Calculated properties

As1 B12 P1 [R3m, #160], neutral boron-on-phosphorus antisite (B_P), 56-atom cell, from the pure elements / r²SCAN / E_f 4.56 eV
C5 Mo6 [C2/m, #12] / r²SCAN / lattice parameter a 5.363 angstrom / unit-cell edge length b 9.375 angstrom / c-axis length 5.310 angstrom / crystal density 8.406 g/cm³ / mean NN distance 2.066 angstrom / β (conventional cell) 109.8 degrees
Ga1 Se1, neutral selenium-on-gallium antisite (Se_Ga) in a sheet, 64-atom cell, Ga-rich / PBE / E_f 3.78 eV
Al2 B1 In1 Sb4 [R3m, #160], silicon atom occupying a boron lattice site (Si_B), 1 in 4 / LDA / lattice parameter a 4.275 angstrom / c-axis length 41.73 angstrom / average bond length at the dopant site (4 nearest neighbors) 2.734 angstrom / relative variation of the volume per atom 2.280 %
Ga2BiSe4 [P4/nnc] / r²SCAN / formation energy -0.64 eV/atom
wurtzite AlSb [P63mc, #186] / HSE06@PBE / calculated electronic band gap 1.58 eV; vs observed: AlSb (phase not stated): band gap = 1.6 eV (indirect, conduction minimum near X)
Si (110) [C2/m, #12], 13.9 Å film, hydrogen-capped / LDA / VBM depth below vacuum 4.65 eV
Al3 Ga2 In3 N8 [P3m1, #156], neutral nitrogen vacancy (V_N) (site 6 of 8), 48-atom cell, from the pure elements / r²SCAN / E_f 3.39 eV
TaMoN [P4/nmm], (100) surface, 4.6 Å film / vdW-DF2 / vacuum work function 4.03 eV
Mg1 S1 Se1 Zn1 (11-20) [P3m1, #156], 4.0 Å film / HSE06@PBE / calculated minimum direct band gap 4.107 eV
Pt1 S1 Se3 Ti1 [P3m1, #156], neutral interstitial hydrogen (H_i), 24-atom cell / PBE+D3(BJ) / largest displacement of a host atom 0.154 angstrom
Hf1 O6 Ru1 Sr2 [I4/m, #87] / PBE / maximum site-projected spin moment 1.399 μ_B
CaCd2As2 [P-3m1], (11-20) surface, 8.9 Å film / PET-MAD-S 1.6 (machine-learned potential) / surface energy per unit area 0.75 J m⁻²
WZ InAs (11-20), 6.4 Å film / PBE / calculated electronic band gap 1.07 eV; vs observed: InAs (wurtzite, P63mc): band gap = 0.44 eV (nanostructure, 300 K, polarized photocurrent spectroscopy)
Hf2 I1 Mg1 N3 [P4/mmm, #123], bismuth atom occupying a magnesium lattice site (Bi_Mg), 1 in 4 / PBEsol (remark: doubtful: it includes the strain energy of another functional's geometry) / ΔE_sub 6.45 eV
Ba1 Ca1 O6 Zr2 [I-42m, #121] / PBEsol / atomic volume 13.7 Å³ per atom
Au2 In1 Sc1 [Fm-3m, #225] / PBEsol / atomic volume 18.7 Å³ per atom; vs observed: volume = 18.73 Å³/atom (diffraction)
Ba1 Hf1 O6 Sr1 Ti1 [F-43m, #216] / PBE / atomic volume 13.5 Å³ per atom
Ag2 O8 Re1 Tc1 [I-4, #82], neutral oxygen vacancy (V_O) (next to 1 Tc), 24-atom cell, from the pure elements / RPBE (remark: doubtful: it includes the strain energy of another functional's geometry) / E_f 2.83 eV
Pt1 Si2 Zr1 (010) [Pmc21, #26], 13.9 Å film / r²SCAN / vacuum work function 3.00 eV
B1 Ni2 [I4/mcm, #140], gallium atom occupying a boron lattice site (Ga_B), 25% Ga / r²SCAN / N(E) within ~0.4 eV of EF 0.671 states/eV per atom
Bi1 S1 Sb3 Se5 [Pm, #6] / MACE-MPA-0 (machine-learned potential) (remark: doubtful: it includes the strain energy of another functional's geometry) / formation energy -0.28 eV/atom
2H-ScCuO2 [P63/mmc], (11-20) surface, 6.5 Å film / PBE / VBM depth below vacuum 4.47 eV
InS [R3m], neutral In vacancy (site 1 of 2), 28-atom cell, S-rich / PET-OMat-S+D3(BJ) (machine-learned potential) / E_f 1.22 eV